Computed values

* 2H-vanadium(IV) telluride: r2SCAN+rVV10 maximum local magnetic moment 1.22 μB, magnetic polarization J 0.00 T, energy by which FM order is favored over the best competing order -4 meV per magnetic atom
* Rh2Ge (Fm-3m, no. 225): DFT (PBEsol) incompressibility 207 GPa
* ScGa3S6 (P-31c): r2SCAN meta-GGA magnetic moment per atom 0.0 μB/atom
* Hg4Pt (Im-3m, no. 229): r2SCAN meta-GGA magnetic moment per atom 0.0 μB/atom
* Sr(NH3)2Te (Fddd): r2SCAN+rVV10 cell volume per atom 15 Å3/atom
* MoTeSe (P63mc, no. 186): HSE06, on the structure from r2SCAN+rVV10, of the electrons alone, at long wavelengths HSE06 birefringence 1.431, refractive index n (HSE06) 3.745
* Sn2InKGe3 (Cmc21, no. 36): r2SCAN meta-GGA cell volume per atom 28 Å3/atom
* Mg2Sr2As3 (C2/m, no. 12): r2SCAN+rVV10 enthalpy of formation -1.2 eV/atom
* ReAlZnN4 (I-4, no. 82), temperature: 300: r2SCAN meta-GGA lattice contribution to the c-axis thermal conductivity at room temperature from Boltzmann transport theory at the r2SCAN level 37.97 W m⁻¹ K⁻¹
* Al4Na11KF24 (R3, no. 146): r2SCAN meta-GGA high-frequency dielectric constant 1.84, lowest optical phonon frequency at Γ 39 cm-1, top of the phonon spectrum at Γ with the LO–TO correction applied 682 cm-1, average polar-mode frequency ⟨ω⟩ 62 cm-1
* (20-1) HgAg2SiTe2Se2 surface (C2, no. 5): r2SCAN+rVV10 (remark: perhaps lowered by a distortion) surface energy 0.4 J/m^2
* SnCaLi2S4 (I-42m, no. 121): r2SCAN+rVV10 enthalpy of formation -1.4 eV/atom
* (110) Sr2Ba3Ge2N6 surface (C2/c, no. 15): r2SCAN meta-GGA surface energy 0.7 J/m^2
* CoMnEr (Imma, no. 74), double counting: fixed, bands: r2scan, kelvin: 600, wavelength: 5000: r2SCAN+DMFT at 600 K with a fixed double counting (remark: 4f levels left out) calculated paramagnetic-state gap in the dynamical mean-field theory calculation of optical properties 0.0 eV, 5000 nm optical reflectivity within DMFT 83 %, DMFT absorption coefficient at 5000 nm 27.0 per μm, ratio of DMFT to DFT optical spectral weight up to 0.5 eV 86 %, solar-weighted absorptance of a smooth, flat surface from dynamical mean-field theory 37 %, visible light transmittance of a 10 nm metal film (DMFT) 22 %
* V2O5 (divanadium pentoxide) (Fdd2, no. 43): r2SCAN meta-GGA cell volume per atom 18 Å3/atom [measured: V2O5 (Pmmn): volume 12.65 Å³/atom (diffraction)]
* MoO3 (I23), temperature: 300: Boltzmann equation in r2SCAN isotropic average of the lattice thermal conductivity tensor at room temperature (Boltzmann transport, r2SCAN meta-GGA) 5.06 W m⁻¹ K⁻¹, lattice contribution to the thermal conductivity along the least conducting axis at room temperature, calculated by solving the BTE with the r²SCAN functional 5.06 W m⁻¹ K⁻¹, max-to-min anisotropy ratio of the phonon thermal conductivity at room temperature from r²SCAN BTE calculations 1.00, average phonon broadening relative to mode frequency at room temperature from the BTE with the r2SCAN functional 1.79 %, Wigner coherence term as a fraction of the total lattice thermal conductivity at room temperature (r2SCAN, Boltzmann transport) 10.65 %
* MnZnS2 (P-4m2, no. 115): r2SCAN+rVV10 magnetic moment per atom 0.0 μB/atom
* WC-type ruthenium monoboride: r2SCAN meta-GGA ratio of the second-largest to the largest principal plasma energy 1, α_sol (flat surface) 48 %, visible light transmittance of a film 10 nm thick 31 %, plasmonic quality factor −ε_1/ε_2 at 633 nm 0.00, optical reflectivity at a wavelength of 633 nm 48 %, absolute reflectance anisotropy between polarizations at 633 nm 2 points
* InIr4Sc3 (Im-3m, no. 229): r2SCAN meta-GGA magnetic moment per atom 0.0 μB/atom
* TiTa5Re4 (P4/mmm): r2SCAN meta-GGA mass density 17.33 g/cm³, energy relative to competing phases -3 meV/atom, atomisation energy per atom 7.83 eV/atom, Fermi-level density of states 0.32 per eV per atom
* WTiLaCaO6 (Pc, no. 7): r2SCAN+U magnetic moment per atom 0.0 μB/atom
* Zn2SrAs2 (P-3m1, no. 164): r2SCAN meta-GGA enthalpy of formation -0.8 eV/atom
* CaLiN4 (P4/mmm, no. 123): G0W0@r2SCAN quasiparticle band narrowing at the Fermi energy (G₀W₀ on top of r²SCAN) 4 %, occupied band width W_occ (G0W0 starting from r²SCAN) 2.46 eV, Z(E_F) from r2SCAN-based G0W0 0.58
* ZrO2 (zirconium(IV) oxide) (Pbca, no. 61): r2SCAN meta-GGA enthalpy of formation -3.7 eV/atom [measured: ZrO2 (α, P21/c): formation enthalpy -1094 kJ/mol, or -3.7799 eV/atom (298 K)]